Task: estimate the PET-OMat-S (machine-learned potential) result for B2FeNi3 [#42].
Answer: average volume per atom 8.8 A^3/atom

Q: What does GGA-PBEsol give for NiPdSi [#189] (+1.5% strain applied along the [0001] axis)?
A: The average volume per atom is 12.3 A^3/atom.

Q: What does GGA-PBEsol give for CoRh [#166] (-1% (11-20) biaxial strain)?
A: The average volume per atom is 12.0 A^3/atom.

Task: estimate the PET-OMAD-S (machine-learned potential) result for ordered Hf0.25Ti0.75Si0.75Ge0.25 [#6] (+2.4% (010) biaxial strain).
Answer: average volume per atom 15.8 A^3/atom

Task: estimate the MACE-MPA-0 (machine-learned potential) result for Zn6Cu2CO [P4/mmm].
Answer: average volume per atom 13.9 A^3/atom

Q: What does r²SCAN+rVV10 give for Hf2TaNiSi4 [Pm]?
A: The average volume per atom is 15.3 A^3/atom.

Task: estimate the DFT-LDA result for CaCu2Si2 [#139] (at a pressure of 4 GPa).
Answer: average volume per atom 14.8 A^3/atom
When CaCu2Si2 (I4/mmm) at ambient pressure is measured, the volume is 16.32 Å³/atom (diffraction).

Task: estimate the PET-OMAD-S (machine-learned potential) result for ordered GaAs0.5Sb0.5 [#156] (+2% (0001) biaxial strain).
Answer: average volume per atom 26.4 A^3/atom

Task: estimate the PBE+U result for CoCs2O3Rb [#198].
Answer: average volume per atom 27.1 A^3/atom

Q: What does rev-vdW-DF2 give for SnZr2WS8 [P3m1]?
A: The average volume per atom is 21.2 A^3/atom.

Q: What does DFT-LDA give for ordered AuTe0.125S0.375Se0.5 [#156]?
A: The average volume per atom is 23.5 A^3/atom.

Task: estimate the GGA-PBEsol result for Co3Pd2 [I4/mmm] (spins alternating (100) planes).
Answer: average volume per atom 12.1 A^3/atom

Q: What does PET-MAD-S 1.6 (machine-learned potential) give for CoGe2Pd [#31] (+1.5% strain applied along the [100] axis)?
A: The average volume per atom is 14.6 A^3/atom.

Q: What does PET-MAD-S 1.6 (machine-learned potential) give for Cd2GeLi [#216]?
A: The average volume per atom is 19.5 A^3/atom.

Task: estimate the GGA-PBE result for RuNi [R-3m] (+1% biaxial strain in the (0001) plane).
Answer: average volume per atom 12.7 A^3/atom

Q: What does GGA-PBEsol give for Cu3Au-type Pt3Zn?
A: The average volume per atom is 14.6 A^3/atom.
Experimentally, it has a volume of 14.75 Å³/atom (diffraction).